[r2SCAN+rVV10] Pt8Cu3Ag5 (space group No. 166): formation energy = -0.08 eV atom⁻¹
[r2SCAN+rVV10] ClO3F (space group R3m): formation energy = -0.19 eV atom⁻¹
[r2SCAN+rVV10] CrTi4O11 (space group No. 11): formation energy = -2.91 eV atom⁻¹
[DFT-r2SCAN] NbCu3Po4 (space group No. 215): formation energy = -0.12 eV atom⁻¹
[r2SCAN+rVV10] Zr4In2C3 (space group P-3m1): formation energy = -0.80 eV atom⁻¹
[DFT-r2SCAN] Ni2Cu5Sn6Sb2 (space group No. 164): formation energy = -0.03 eV atom⁻¹
[DFT-HSE06] La3Ga5SnO14 (space group No. 150): formation energy = -2.50 eV atom⁻¹
[DFT-r2SCAN] Cu2CdGe4S10 (space group No. 122): formation energy = -0.43 eV atom⁻¹
[DFT-r2SCAN] Ni2Al2Ge (space group No. 156): formation energy = -0.51 eV atom⁻¹
[DFT-r2SCAN] CoNi4Sb4Te (space group Cmcm): formation energy = -0.18 eV atom⁻¹
[DFT-r2SCAN] Sc2ZrWRu4 (space group No. 166): formation energy = -0.55 eV atom⁻¹
[r2SCAN+rVV10] 2H-AlP: formation energy = -0.72 eV atom⁻¹ [experimental value: AlP (F-43m): formation enthalpy = -160 kJ/mol (298 K, thermochemical tables)]
[r2SCAN+rVV10] Zr3InN (space group Cmcm): formation energy = -1.10 eV atom⁻¹
[r2SCAN+rVV10] SeO2 (space group No. 33): formation energy = -0.71 eV atom⁻¹ [experimental value: SeO2 (P42/mbc): formation enthalpy = -230 kJ/mol, or -0.795 eV/atom (298 K)]
[r2SCAN+rVV10] Ag5AlTe4 (space group No. 1): formation energy = -0.13 eV atom⁻¹
[DFT-PBEsol] Ni3Ge2Si (space group No. 14): formation energy = -0.43 eV atom⁻¹
[r2SCAN+rVV10] CsAl7O2N6 (space group I-4m2): formation energy = -1.85 eV atom⁻¹
[r2SCAN0] Sr2LaAlO5 (space group C2): formation energy = -3.34 eV atom⁻¹
[DFT-r2SCAN] Ni8SnP24 (space group Pm-3): formation energy = -0.26 eV atom⁻¹
[DFT-HSE06] Ca2GaPN4 (space group No. 82): formation energy = -0.94 eV atom⁻¹
[r2SCAN+rVV10] AgTa3S6 (space group No. 150): formation energy = -1.09 eV atom⁻¹
[r2SCAN+rVV10] CuInTe2 (space group No. 92): formation energy = -0.26 eV atom⁻¹ [experimental value: CuInTe2 (I-42d): formation enthalpy = -107.1 kJ/mol]
[r2SCAN+U] LiCuO2 (space group No. 141): formation energy = -1.23 eV atom⁻¹
[DFT-r2SCAN] Fe9Ge2As (space group No. 194): formation energy = -0.03 eV atom⁻¹